compound & symmetry & theory & longitudinal speed of sound in a polycrystal [km/s] & transverse speed of sound in a polycrystal [km/s] & elastic Debye temperature [K] & expt. \\
\hline
zinc-blende ZnS & F-43m & PBEsol+D3(BJ) & 5.941 & 3.028 & 378.2 & longitudinal speed of sound 5.51 km/s (β), transverse speed of sound 2.78 km/s (from the shear modulus and density), Debye temperature 315 K (zincblende) \\
3C-SiC & F-43m & PET-OMAD-S (machine-learned potential) & 11.74 & 7.330 & 1103 & longitudinal speed of sound 11.2 km/s (cubic), Debye temperature 1200 K (3C); SiC (phase not stated): transverse speed of sound 7.2 km/s (ceramic, armour-grade tile, density 3.155 g/cm3, ultrasonic) \\
vacancy-ordered double perovskite Cs2SnCl6 & Fm-3m & DFT (PBEsol) & 2.301 & 1.300 & 137.2 & - \\
cubic SrSnO3 & Pm-3m & rigid-ion Morse (force field) & 6.670 & 3.849 & 534.8 & - \\